hexagonal close-packed Mg | DFT (PBE) | atomic volume 22.8 Å³ per atom; vs measured: volume = 23.79 Å³/atom (diffraction)
ordered Hf0.5Zr0.5O2 (I41/a) | SevenNet-0+D3(BJ) (machine-learned potential) | atomic volume 11.3 Å³ per atom
FeAlO3 (R32) | r2SCAN meta-GGA | atomic volume 9.3 Å³ per atom; vs measured: FeAlO3 (Pna21): volume = 9.82 Å³/atom (30 K, diffraction)
SnZnO2 (Pmma) | rVV10 | atomic volume 18.3 Å³ per atom